{"formula": "β-BeH2O2", "xc": "HSE06", "theoretical widest band gap in the vicinity of the Fermi level [eV]": 7.513, "theoretical HOMO-LUMO energy gap ΔE_HL [eV]": 7.513}
{"formula": "monoclinic Cu2CdGeSe2Te2", "sg": "C2", "case": "Pb substitutional on Ge, 1 out of 4", "xc": "PBE0", "remark": "doubtful", "theoretical widest band gap in the vicinity of the Fermi level [eV]": 0.986}
{"formula": "tetragonal CdAs2 (cadmium diarsenide)", "sg": "P41212", "experiment": "CdAs2 (I4122): band gap = 1.0 eV (approximate value, crystalline)", "xc": "LDA", "theoretical widest band gap in the vicinity of the Fermi level [eV]": 0.618, "theoretical HOMO-LUMO energy gap ΔE_HL [eV]": 0.618}
{"formula": "BaCaZnSb2", "sg": "Cmc21", "case": "neutral Sb vacancy (8-fold site), 30-atom cell", "xc": "HSE06", "theoretical widest band gap in the vicinity of the Fermi level [eV]": 0.657, "theoretical HOMO-LUMO energy gap ΔE_HL [eV]": 0.000}
{"formula": "M-type lutetium tantalate", "case": "Cd substitutional on Lu, 1 out of 4", "xc": "GGA-PBEsol", "theoretical widest band gap in the vicinity of the Fermi level [eV]": 3.768, "theoretical HOMO-LUMO energy gap ΔE_HL [eV]": 0.000}
{"formula": "monoclinic Sr2CaPbTe4", "sg": "P2/m", "case": "neutral O in an interstitial position, 32-atom host supercell", "xc": "DD-r2SCANH", "theoretical widest band gap in the vicinity of the Fermi level [eV]": 2.502, "theoretical HOMO-LUMO energy gap ΔE_HL [eV]": 2.502}
{"formula": "stibnite antimony trisulfide", "case": "Ge substitutional on S (2-fold site), 1 out of 24", "experiment": "undoped Sb2S3 (orthorhombic, Pnma): band gap = 1.7 eV (300 K)", "xc": "GW (G₀W₀@r2SCAN)", "theoretical widest band gap in the vicinity of the Fermi level [eV]": 1.319, "theoretical HOMO-LUMO energy gap ΔE_HL [eV]": 1.319}
{"formula": "Pb7S3Se4", "sg": "Cm", "xc": "DD-RSH-CAM", "theoretical widest band gap in the vicinity of the Fermi level [eV]": 0.549, "theoretical HOMO-LUMO energy gap ΔE_HL [eV]": 0.549}
{"formula": "W2SSe3", "sg": "Imm2", "case": "neutral Se vacancy (site 3 of 3), 24-atom cell", "xc": "rVV10", "theoretical widest band gap in the vicinity of the Fermi level [eV]": 0.621, "theoretical HOMO-LUMO energy gap ΔE_HL [eV]": 0.621}
{"formula": "monoclinic CsZnAs", "sg": "C2/m", "case": "Sn substitutional on As, 1 out of 12", "xc": "HSE06", "remark": "doubtful: a missing or small moment may come from starting with too little spin, or none", "theoretical widest band gap in the vicinity of the Fermi level [eV]": 1.094, "total spin magnetic moment of the cell [μ_B]": 0.000, "largest atomic spin magnetic moment [μ_B]": 0.000}
{"formula": "LiAlSe2", "sg": "I-42d", "case": "Ge substituting for Al, 10% Ge", "experiment": "undoped LiAlSe2 (Pna21): band gap = 3.6 eV (powder, optical band gap)", "xc": "HSE06", "theoretical widest band gap in the vicinity of the Fermi level [eV]": 1.842, "theoretical HOMO-LUMO energy gap ΔE_HL [eV]": 0.806, "total spin magnetic moment of the cell [μ_B]": 1, "largest atomic spin magnetic moment [μ_B]": 0.166}
{"formula": "monoclinic Y4OsBr4", "sg": "C2/c", "case": "Re substitutional on Os, 1 out of 4", "xc": "HSE06", "remark": "doubtful", "theoretical widest band gap in the vicinity of the Fermi level [eV]": 0.949, "total spin magnetic moment of the cell [μ_B]": 1}
{"formula": "monoclinic ordered Mg1.5Zn0.5SnO3", "sg": "Pm", "case": "F substitutional on O (next to 1 Mg and 3 Sn), 1 out of 24", "xc": "HSE06+D3(BJ)", "theoretical widest band gap in the vicinity of the Fermi level [eV]": 1.698, "theoretical HOMO-LUMO energy gap ΔE_HL [eV]": 0.000}
{"formula": "monoclinic B4P2AsSb", "sg": "Cm", "case": "Sn substitutional on As, 1 out of 4", "xc": "HSE06", "theoretical widest band gap in the vicinity of the Fermi level [eV]": 1.058, "theoretical HOMO-LUMO energy gap ΔE_HL [eV]": 0.000}
{"formula": "orthorhombic Pd3ZnO6", "sg": "Cmmm", "case": "neutral Pd vacancy (6-fold site), 40-atom host supercell", "xc": "HSE06", "remark": "doubtful", "theoretical widest band gap in the vicinity of the Fermi level [eV]": 0.500}
{"formula": "monoclinic YScO4", "sg": "Cm", "case": "Dy substitutional on Y, 1 out of 4", "xc": "GGA-PBEsol", "theoretical widest band gap in the vicinity of the Fermi level [eV]": 1.452, "theoretical HOMO-LUMO energy gap ΔE_HL [eV]": 0.254}
{"formula": "CuC2N3", "sg": "Cmcm", "case": "Al substituting for C, 1 in 12", "xc": "HSE06+D3", "theoretical widest band gap in the vicinity of the Fermi level [eV]": 1.835, "total spin magnetic moment of the cell [μ_B]": 1, "largest atomic spin magnetic moment [μ_B]": 0.275}
{"formula": "InGa3P3As", "sg": "Amm2", "case": "B substituting for Ga (next to 1 As and 3 P), 1 in 12", "xc": "r²SCAN", "theoretical widest band gap in the vicinity of the Fermi level [eV]": 1.178, "theoretical HOMO-LUMO energy gap ΔE_HL [eV]": 1.178}
{"formula": "tetragonal ordered Cd0.125Hg0.125Zn0.75Se", "sg": "P-42m", "xc": "HISS", "theoretical widest band gap in the vicinity of the Fermi level [eV]": 2.300, "theoretical HOMO-LUMO energy gap ΔE_HL [eV]": 2.300}
{"formula": "tetragonal Ta2VO6", "sg": "P42/mnm", "case": "Pb substitutional on Ta, 1 out of 8", "xc": "HSE06", "remark": "not the ground state; doubtful", "theoretical widest band gap in the vicinity of the Fermi level [eV]": 0.390}
{"formula": "rhombohedral Al6Ge5", "sg": "R-3c", "case": "P substitutional on Ge (6-fold site), 1 out of 30", "xc": "HSE06", "theoretical widest band gap in the vicinity of the Fermi level [eV]": 0.740, "theoretical HOMO-LUMO energy gap ΔE_HL [eV]": 0.000}
{"formula": "Ba3Sc2Bi4", "sg": "C2/m", "xc": "r2SCAN0", "theoretical widest band gap in the vicinity of the Fermi level [eV]": 1.853, "theoretical HOMO-LUMO energy gap ΔE_HL [eV]": 1.853}
{"formula": "4H-tin disulfide", "sg": "P63mc", "experiment": "band gap = 2.22 eV (4-layer polytype, optical absorption)", "xc": "HSE06+D3(BJ)", "theoretical widest band gap in the vicinity of the Fermi level [eV]": 2.026, "theoretical HOMO-LUMO energy gap ΔE_HL [eV]": 2.026}
{"formula": "8H-zinc sulfide", "experiment": "band gap = 3.83 eV (8H)", "xc": "BEEF-vdW", "theoretical widest band gap in the vicinity of the Fermi level [eV]": 2.309, "theoretical HOMO-LUMO energy gap ΔE_HL [eV]": 2.309}
{"formula": "Fr4AuBr3", "sg": "Cmmm", "xc": "HSE06", "theoretical widest band gap in the vicinity of the Fermi level [eV]": 3.614, "theoretical HOMO-LUMO energy gap ΔE_HL [eV]": 3.614}
{"formula": "rhombohedral Ba3NiO4", "sg": "R-3c", "case": "Cd substitutional on Ni, 1 out of 4", "xc": "HSE06", "theoretical widest band gap in the vicinity of the Fermi level [eV]": 3.407, "theoretical HOMO-LUMO energy gap ΔE_HL [eV]": 3.407, "total spin magnetic moment of the cell [μ_B]": 6, "largest atomic spin magnetic moment [μ_B]": 1.536}
{"formula": "trigonal Hg5ZnTe6", "sg": "P3m1", "case": "Cd substitutional on Hg (site 3 of 5), 1 out of 15", "xc": "HSE06", "theoretical widest band gap in the vicinity of the Fermi level [eV]": 0.217, "theoretical HOMO-LUMO energy gap ΔE_HL [eV]": 0.217}
{"formula": "trigonal MgZn5S5Te", "sg": "P3m1", "case": "neutral Zn interstitial, 48-atom host supercell", "xc": "r²SCAN", "theoretical widest band gap in the vicinity of the Fermi level [eV]": 0.690, "theoretical HOMO-LUMO energy gap ΔE_HL [eV]": 0.690}
{"formula": "orthorhombic Ga2Al4P3As3", "sg": "Pmm2", "case": "Sn substitutional on Ga (next to 2 As and 2 P), 1 out of 4", "xc": "GGA-PBEsol", "theoretical widest band gap in the vicinity of the Fermi level [eV]": 0.978, "theoretical HOMO-LUMO energy gap ΔE_HL [eV]": 0.000}
{"formula": "tetragonal Sr2Cu2ZnO2S2", "sg": "I4/mmm", "experiment": "band gap = 2.7 eV", "xc": "HSE06", "theoretical widest band gap in the vicinity of the Fermi level [eV]": 2.296, "theoretical HOMO-LUMO energy gap ΔE_HL [eV]": 2.296}
{"formula": "WTe2 (tungsten ditelluride)", "case": "Bi substitutional on Te in a sheet, 1 out of 24", "xc": "GGA-PBEsol", "theoretical widest band gap in the vicinity of the Fermi level [eV]": 1.074, "theoretical HOMO-LUMO energy gap ΔE_HL [eV]": 0.000}
{"formula": "monoclinic Ag3P11", "sg": "Cm", "xc": "GGA-PBEsol", "theoretical widest band gap in the vicinity of the Fermi level [eV]": 0.648, "theoretical HOMO-LUMO energy gap ΔE_HL [eV]": 0.648}